Computed values

r2SCAN meta-GGA run on AlCV2 MAX phase in P63/mmc, under 12 GPa pressure finished: 300 K lattice-scattering resistivity in the basal plane = 10.28 μΩ cm, e-ph resistivity at 300 K (I ∥ c) = 55.52 μΩ cm, electron-phonon coupling constant λ = 0.286, electron mean free path λ (300 K) = 8.640 nm [experiment: AlCV2 (211 MAX phase, P63/mmc) at ambient pressure: resistivity 25 μΩ cm (300 K); AlCV2 (P63/mmc) at ambient pressure: resistivity 25 μΩ cm (300 K)]
DFT (PBEsol) run on Ti2AlN in P63/mmc, at 15 GPa finished: 300 K lattice-scattering resistivity in the basal plane = 12.45 μΩ cm, e-ph resistivity at 300 K (I ∥ c) = 18.05 μΩ cm, electron-phonon coupling constant λ = 0.237, electron mean free path λ (300 K) = 10.70 nm [experiment: Ti2AlN (P63/mmc) at ambient pressure: resistivity 25 μΩ cm (ceramic), resistivity 25 μΩ cm (300 K, residual resistivity ratio 8.6)]
DFT (PBEsol) run on D019 Ni3Zr in P63/mmc finished: 300 K lattice-scattering resistivity in the basal plane = 25.15 μΩ cm, e-ph resistivity at 300 K (I ∥ c) = 15.54 μΩ cm, electron-phonon coupling constant λ = 0.145, electron mean free path λ (300 K) = 40.77 nm
DFT (PBEsol) run on CaPd2Si2 in I4/mmm finished: 300 K lattice-scattering resistivity in the basal plane = 20.73 μΩ cm, e-ph resistivity at 300 K (I ∥ c) = 15.53 μΩ cm, electron-phonon coupling constant λ = 0.435, electron mean free path λ (300 K) = 6.689 nm
r2SCAN meta-GGA run on Li in Im-3m, (001)-plane biaxial strain: -1.5% finished: 300 K lattice-scattering resistivity in the basal plane = 10.16 μΩ cm, e-ph resistivity at 300 K (I ∥ c) = 9.586 μΩ cm, electron-phonon coupling constant λ = 0.439, electron mean free path λ (300 K) = 12.74 nm [experiment: unstrained Li (Im-3m): resistivity 9.26 μΩ cm (293 K); unstrained Li (bcc, Im-3m): resistivity 8.55 μΩ cm (273 K); unstrained Li (phase not stated): electron–phonon coupling constant 0.45 (point-contact (transport-like) lambda, free-electron model, point-contact spectroscopy)]
DFT (PBEsol) run on AlNi in P-6m2 finished: 300 K lattice-scattering resistivity in the basal plane = 7.459 μΩ cm, e-ph resistivity at 300 K (I ∥ c) = 2.771 μΩ cm, electron-phonon coupling constant λ = 0.166, electron mean free path λ (300 K) = 21.87 nm [experiment: AlNi (Pm-3m): resistivity 9.3 μΩ cm (300 K); AlNi (cubic, Pm-3m): resistivity 22 μΩ cm]
r2SCAN meta-GGA run on W, (111)-plane biaxial strain: +2% finished: 300 K lattice-scattering resistivity in the basal plane = 5.773 μΩ cm, e-ph resistivity at 300 K (I ∥ c) = 5.392 μΩ cm, electron-phonon coupling constant λ = 0.266, electron mean free path λ (300 K) = 18.23 nm [experiment: unstrained W (Im-3m): resistivity 5.6 μΩ cm (bulk), electron–phonon coupling constant 0.28 (bulk value); unstrained W (bcc, Im-3m): resistivity 5.3 μΩ cm (273 K)]
DFT (PBEsol) run on NbSi4W in P4/mmm, at the lattice parameters of VWSi4 finished: 300 K lattice-scattering resistivity in the basal plane = 10.00 μΩ cm, e-ph resistivity at 300 K (I ∥ c) = 28.59 μΩ cm, electron-phonon coupling constant λ = 0.173, electron mean free path λ (300 K) = 16.82 nm
DFT (PBEsol) run on MoW in P4/nmm finished: 300 K lattice-scattering resistivity in the basal plane = 6.209 μΩ cm, e-ph resistivity at 300 K (I ∥ c) = 6.456 μΩ cm, electron-phonon coupling constant λ = 0.350, electron mean free path λ (300 K) = 13.63 nm
r2SCAN meta-GGA run on Mo, (001)-plane biaxial strain: -0.8% finished: 300 K lattice-scattering resistivity in the basal plane = 5.211 μΩ cm, e-ph resistivity at 300 K (I ∥ c) = 5.236 μΩ cm, electron-phonon coupling constant λ = 0.419, electron mean free path λ (300 K) = 13.43 nm [experiment: unstrained Mo (Im-3m): resistivity 5.3 μΩ cm (295 K, bulk pure metal), resistivity 5.2 μΩ cm (bulk); unstrained Mo (bcc, Im-3m): electron–phonon coupling constant 0.41]
DFT (PBEsol) run on CuAl in P-6m2 finished: 300 K lattice-scattering resistivity in the basal plane = 8.024 μΩ cm, e-ph resistivity at 300 K (I ∥ c) = 7.180 μΩ cm, electron-phonon coupling constant λ = 0.249, electron mean free path λ (300 K) = 18.72 nm [experiment: CuAl (C2/m): resistivity 8.7 μΩ cm (295 K), resistivity 11.4 μΩ cm]
r2SCAN meta-GGA run on TiZr2N3 in P-3m1 finished: 300 K lattice-scattering resistivity in the basal plane = 22.54 μΩ cm, e-ph resistivity at 300 K (I ∥ c) = 19.98 μΩ cm, electron-phonon coupling constant λ = 0.844, electron mean free path λ (300 K) = 3.872 nm
DFT (PBEsol) run on Al, (001)-plane biaxial strain: +0.75% (remark: doubtful: the k-mesh, or the interpolation on it, may be too coarse) finished: 300 K lattice-scattering resistivity in the basal plane = 2.440 μΩ cm, e-ph resistivity at 300 K (I ∥ c) = 2.461 μΩ cm, electron-phonon coupling constant λ = 0.427, electron mean free path λ (300 K) = 21.91 nm [experiment: unstrained Al (Fm-3m): resistivity 2.8 μΩ cm (bulk), resistivity 2.7 μΩ cm, electron–phonon coupling constant 0.38 (by McMillan's formula, inverted McMillan formula from Tc and the Debye temperature)]
r2SCAN meta-GGA run on Si4TaW in P4/mmm finished: 300 K lattice-scattering resistivity in the basal plane = 11.35 μΩ cm, e-ph resistivity at 300 K (I ∥ c) = 37.88 μΩ cm, electron-phonon coupling constant λ = 0.196, electron mean free path λ (300 K) = 15.84 nm
DFT (PBEsol) run on AuMgSn in P63mc, at the lattice parameters of YAuSn finished: 300 K lattice-scattering resistivity in the basal plane = 23.63 μΩ cm, e-ph resistivity at 300 K (I ∥ c) = 20.79 μΩ cm, electron-phonon coupling constant λ = 0.798, electron mean free path λ (300 K) = 5.491 nm
DFT (PBEsol) run on 4H hexagonal Ag, under 5 GPa pressure finished: 300 K lattice-scattering resistivity in the basal plane = 1.677 μΩ cm, e-ph resistivity at 300 K (I ∥ c) = 1.549 μΩ cm, electron-phonon coupling constant λ = 0.120, electron mean free path λ (300 K) = 53.11 nm [experiment: Ag (Fm-3m) at ambient pressure: resistivity 1.63 μΩ cm (293 K), resistivity 1.59 μΩ cm (DC), electron–phonon coupling constant 0.11 (tunnelling)]
DFT (PBEsol) run on bcc Ta, (001)-plane biaxial strain: -1.5% finished: 300 K lattice-scattering resistivity in the basal plane = 11.89 μΩ cm, e-ph resistivity at 300 K (I ∥ c) = 12.68 μΩ cm, electron-phonon coupling constant λ = 0.937, electron mean free path λ (300 K) = 3.763 nm [experiment: unstrained Ta (Im-3m): electron–phonon coupling constant 0.7 (empirical, from tunnelling and Tc data); unstrained Ta (bcc, Im-3m): resistivity 12.3 μΩ cm, resistivity 12.4 μΩ cm (291 K)]
r2SCAN meta-GGA run on rock-salt CTi in Fm-3m, uniaxial strain ε = -0.5% along [111] finished: 300 K lattice-scattering resistivity in the basal plane = 11.79 μΩ cm, e-ph resistivity at 300 K (I ∥ c) = 11.42 μΩ cm, electron-phonon coupling constant λ = 0.205, electron mean free path λ (300 K) = 23.27 nm [experiment: unstrained CTi (Fm-3m): resistivity 50 μΩ cm (293 K); unstrained CTi (cubic, Fm-3m): resistivity 52.5 μΩ cm]
DFT (PBEsol) run on fluorite-type AuGa2, uniaxial strain ε = -1.5% along [001] finished: 300 K lattice-scattering resistivity in the basal plane = 9.309 μΩ cm, e-ph resistivity at 300 K (I ∥ c) = 9.842 μΩ cm, electron-phonon coupling constant λ = 0.512, electron mean free path λ (300 K) = 11.57 nm [experiment: unstrained AuGa2 (Fm-3m): resistivity 13 μΩ cm (295 K, quoted from Jan et al.); unstrained AuGa2 (fluorite, Fm-3m): electron–phonon coupling constant 0.442 (single crystal, by McMillan's formula, from measured Tc, assuming mu* = 0.1)]
DFT (PBEsol) run on NTi, uniaxial strain ε = +1.2% along [001] finished: 300 K lattice-scattering resistivity in the basal plane = 14.15 μΩ cm, e-ph resistivity at 300 K (I ∥ c) = 16.91 μΩ cm, electron-phonon coupling constant λ = 0.694, electron mean free path λ (300 K) = 4.148 nm [experiment: unstrained NTi (Fm-3m): resistivity 21.7 μΩ cm (bulk); unstrained NTi (face-centred cubic, Fm-3m): resistivity 21.7 μΩ cm]
DFT (PBEsol) run on MoTa in P4/nmm, at the lattice parameters of WMo finished: 300 K lattice-scattering resistivity in the basal plane = 3.840 μΩ cm, e-ph resistivity at 300 K (I ∥ c) = 4.252 μΩ cm, electron-phonon coupling constant λ = 0.249, electron mean free path λ (300 K) = 17.92 nm
DFT (PBEsol) run on hcp Re, under 10 GPa pressure finished: 300 K lattice-scattering resistivity in the basal plane = 12.35 μΩ cm, e-ph resistivity at 300 K (I ∥ c) = 8.676 μΩ cm, electron-phonon coupling constant λ = 0.621, electron mean free path λ (300 K) = 6.152 nm [experiment: Re (P63/mmc) at ambient pressure: resistivity 17.5 μΩ cm (single crystal, in the basal plane, 275 K), electron–phonon coupling constant 0.46 (by McMillan's formula); Re (hcp, P63/mmc) at ambient pressure: resistivity 17.63 μΩ cm (single crystal, along c, 300 K)]
DFT (PBEsol) run on L12 ZrIr3 in Pm-3m, +1.5% biaxial strain in the (001) plane finished: 300 K lattice-scattering resistivity in the basal plane = 10.50 μΩ cm, e-ph resistivity at 300 K (I ∥ c) = 9.831 μΩ cm, electron-phonon coupling constant λ = 0.361, electron mean free path λ (300 K) = 9.885 nm
DFT (PBEsol) run on C3Ti2Zr in P-3m1 finished: 300 K lattice-scattering resistivity in the basal plane = 15.60 μΩ cm, e-ph resistivity at 300 K (I ∥ c) = 13.70 μΩ cm, electron-phonon coupling constant λ = 0.199, electron mean free path λ (300 K) = 19.66 nm
DFT (PBEsol) run on AlInP2 in R-3m, at the lattice parameters of InGaP2 finished: 300 K lattice-scattering resistivity in the basal plane = 58.02 μΩ cm, e-ph resistivity at 300 K (I ∥ c) = 41.69 μΩ cm, electron-phonon coupling constant λ = 1.256, electron mean free path λ (300 K) = 2.611 nm
DFT (PBEsol) run on Al2Mo3Ti3 in R32 (remark: doubtful) finished: 300 K lattice-scattering resistivity in the basal plane = 213.6 μΩ cm, e-ph resistivity at 300 K (I ∥ c) = 187.1 μΩ cm, electron-phonon coupling constant λ = 1.125, electron mean free path λ (300 K) = 0.950 nm
r2SCAN meta-GGA run on VNbCB in P3m1 finished: 300 K lattice-scattering resistivity in the basal plane = 14.64 μΩ cm, e-ph resistivity at 300 K (I ∥ c) = 12.03 μΩ cm, electron-phonon coupling constant λ = 0.534, electron mean free path λ (300 K) = 6.383 nm
DFT (PBEsol) run on LaNi2Si2 in I4/mmm finished: 300 K lattice-scattering resistivity in the basal plane = 32.45 μΩ cm, e-ph resistivity at 300 K (I ∥ c) = 18.20 μΩ cm, electron-phonon coupling constant λ = 0.455, electron mean free path λ (300 K) = 5.398 nm
r2SCAN meta-GGA run on hexagonal MoP finished: 300 K lattice-scattering resistivity in the basal plane = 12.52 μΩ cm, e-ph resistivity at 300 K (I ∥ c) = 9.100 μΩ cm, electron-phonon coupling constant λ = 0.278, electron mean free path λ (300 K) = 10.64 nm
DFT (PBEsol) run on Be in P63/mmc (remark: doubtful) finished: 300 K lattice-scattering resistivity in the basal plane = 3.201 μΩ cm [experiment: resistivity 3.67 μΩ cm (single crystal, in the basal plane, 300 K, residual resistivity ratio 15.5)]
DFT (PBEsol) run on TiCuAl2 in P-6m2 (remark: doubtful) finished: 300 K lattice-scattering resistivity in the basal plane = 13.20 μΩ cm, electron-phonon coupling constant λ = 0.310
r2SCAN meta-GGA run on Mo3Ta in P4/mmm, at the lattice parameters of WMo3 finished: 300 K lattice-scattering resistivity in the basal plane = 4.164 μΩ cm, e-ph resistivity at 300 K (I ∥ c) = 4.082 μΩ cm, electron-phonon coupling constant λ = 0.248, electron mean free path λ (300 K) = 19.94 nm